First-principles data

FeCrTeO₆ (#102) was studied in r²SCAN+U, where its largest atomic moment equals 4.01 μB, its magnetisation equals 0.24 T and its lead of parallel spins over the best other order equals -44 meV per magnetic atom.

Within r²SCAN+U, MgNi₂F₆ (#136) is found to have a largest atomic moment of 1.75 μB, a magnetisation of 0.00 T and a lead of parallel spins over the best other order of -8 meV per magnetic atom.

zircon-type terbium chromate(V) was studied in r²SCAN+U (remark: 4f moments left out), where its largest atomic moment equals 0.80 μB, its magnetisation equals 0.15 T and its lead of parallel spins over the best other order equals 5 meV per magnetic atom. In experiments on TbCrO4 (I41/a), the ordered moment is 8.97 μB (for Tb, at 2 K, by neutron diffraction, on a powder).

Within r²SCAN+rVV10, Sc₂NiAs (#11) (remark: the magnetic order is undecided) is found to have a largest atomic moment of 0.12 μB, a magnetisation of 0.00 T, a size of the spin polarisation at Fermi level of 0.00 % and a lead of parallel spins over the best other order of -5 meV per magnetic atom.

TbCo₉Si₂ (#141) was studied in r2SCAN (remark: 4f moments left out), where its largest atomic moment equals 1.59 μB, its magnetisation equals 1.01 T, its size of the spin polarisation at Fermi level equals 36 % and its lead of parallel spins over the best other order equals 64 meV per magnetic atom. In the lab, it shows a saturation moment per atom of 0.167 μB.

Within r²SCANh, Cu₂MoO₅ (#12) is found to have a largest atomic moment of 0.71 μB, a magnetisation of 0.00 T and a lead of parallel spins over the best other order of -4 meV per magnetic atom.

LiFe₂ (#227) was studied in r2SCAN, where its largest atomic moment equals 2.80 μB, its magnetisation equals 1.50 T, its size of the spin polarisation at Fermi level equals 67 % and its lead of parallel spins over the best other order equals 39 meV per magnetic atom.

hexagonal perovskite Ba₃MgIr₂O₉ was studied in r2SCAN (remark: the magnetic order is undecided), where its largest atomic moment equals 0.79 μB, its magnetisation equals 0.23 T and its size of the spin polarisation at Fermi level equals 99 %.

Within OFR2, Fe3Sn (P63/mmc) is found to have a largest atomic moment of 2.41 μB, a magnetisation of 1.51 T, a size of the spin polarisation at Fermi level of 7 % and a lead of parallel spins over the best other order of 54 meV per magnetic atom. Experimentally, it has an ordered moment of 2.2 μB (for Fe, saturation magnetisation) and a saturation magnetisation of 1.48 T (300 K).

Mn3Ga4 (C2/m) was studied in r2SCAN (remark: the magnetic order is undecided), where its largest atomic moment equals 3.47 μB, its magnetisation equals 0.00 T and its size of the spin polarisation at Fermi level equals 0.00 %.

Within r2SCAN, Ba₃AlO₅ (#62) is found to have a largest atomic moment of 0.82 μB, a magnetisation of 0.00 T and a lead of parallel spins over the best other order of -1 meV per magnetic atom.

VNi₁₅Al₄ (#123) was studied in r2SCAN (remark: the magnetic order is undecided), where its largest atomic moment equals 0.38 μB, its magnetisation equals 0.14 T, its size of the spin polarisation at Fermi level equals 64 % and its lead of parallel spins over the best other order equals 0.0 meV per magnetic atom.

SrMgCrF7 (P21/c) was studied in r²SCAN+U (remark: the magnetic order is undecided), where its largest atomic moment equals 2.39 μB, its magnetisation equals 0.29 T and its lead of parallel spins over the best other order equals 0.0 meV per magnetic atom.

Mn₆AlSi (#123) was studied in r2SCAN, where its largest atomic moment equals 3.55 μB, its magnetisation equals 0.35 T, its size of the spin polarisation at Fermi level equals 77 % and its lead of parallel spins over the best other order equals -195 meV per magnetic atom.

Within r²SCAN+U, TiTaO₄ (#109) is found to have a largest atomic moment of 0.68 μB, a magnetisation of 0.00 T and a lead of parallel spins over the best other order of -2 meV per magnetic atom.

Ba₂Ni₂I (#187) was studied in r2SCAN (remark: the magnetic order is undecided), where its largest atomic moment equals 0.42 μB, its magnetisation equals 0.04 T, its size of the spin polarisation at Fermi level equals 26 % and its lead of parallel spins over the best other order equals 0.0 meV per magnetic atom.